First-principles data

At the PBE0 level, GdScWO6 [P321, trigonal] shows an E_f of -3.1 eV per atom.
In experiments on SiO2 (P3121), the formation enthalpy is -910.9 kJ/mol (298 K, Kubaschewski thermochemical tables). At the r2SCAN meta-GGA level, quartz (silica) [P3_221, trigonal] (spin-paired calculation) shows an E_f of -3.0 eV per atom.
According to r²SCAN+rVV10, europium oxyhydroxide [Pmn2_1, orthorhombic] has an E_f of -2.4 eV per atom.
According to HSE06 hybrid DFT, LiMoF4 [Cmmm, orthorhombic] has an E_f of -2.7 eV per atom.
At the r2SCAN meta-GGA level, LiBaLaWO6 [R3, rhombohedral] shows an E_f of -3.0 eV per atom.
At the r2SCAN meta-GGA level, CsNiF4 [Pbam, orthorhombic] shows an E_f of -2.4 eV per atom.
As measured, TmPO4 (I41/amd) has a formation enthalpy of -1965 kJ/mol (powder, 298.15 K, oxide-melt solution calorimetry). According to r2SCAN meta-GGA, zircon-type thulium phosphate has an E_f of -3.3 eV per atom.
At the r2SCAN meta-GGA level, GdRh2Pb [Fm-3m, cubic] shows an E_f of -0.6 eV per atom.
According to r²SCAN+rVV10, Ca5In2Te3Cl10 [R-3m, rhombohedral] has an E_f of -2.2 eV per atom.
At the r²SCAN+U level, Ca2CoFeO6 [R-3, rhombohedral] shows an E_f of -2.0 eV per atom.
At the r2SCAN meta-GGA level, BaLuCuS3 [Cmcm, orthorhombic] shows an E_f of -2.0 eV per atom.
At the r2SCAN meta-GGA level, Pd3HgSn8 [Pm-3m, cubic] shows an E_f of -0.2 eV per atom.
According to r²SCAN+U+rVV10, iron oxybromide [Pca2_1, orthorhombic] has an E_f of -1.1 eV per atom.
As measured, MnO2 (pyrolusite, β, P42/mnm) has a formation enthalpy of -520.03 kJ/mol. At the r²SCAN+U level, manganese dioxide [P-3, trigonal] shows an E_f of -1.8 eV per atom.
At the HSE06 hybrid DFT level, rubidium strontium fluoride [R-3, rhombohedral] shows an E_f of -3.5 eV per atom.
According to HSE06 hybrid DFT, Ra2AcBiO6 [Fm-3m] has an E_f of -2.3 eV per atom.
According to r²SCAN+rVV10, CuTcOCl3 [Pmmn] has an E_f of -1.0 eV per atom.
At the r2SCAN meta-GGA level, Fe2TaTe4 [I-42m, tetragonal] shows an E_f of -0.2 eV per atom.
At the r²SCAN+U level, KPdCrF6 [P4_2/mmc, tetragonal] shows an E_f of -2.5 eV per atom.
According to r2SCAN meta-GGA, NaBeN [Cmce, orthorhombic] has an E_f of -0.7 eV per atom.
According to r²SCAN+rVV10, KHf3Te6 [P-31m] has an E_f of -1.0 eV per atom.
At the r2SCAN meta-GGA level, KLaHg2O4 [C2/m, monoclinic] shows an E_f of -1.7 eV per atom.
At the r²SCAN+U level, MgMn(CO3)2 [R-3, rhombohedral] shows an E_f of -2.1 eV per atom.
According to r2SCAN meta-GGA, SrYOs3Si3 [P4/nmm, tetragonal] has an E_f of -0.6 eV per atom.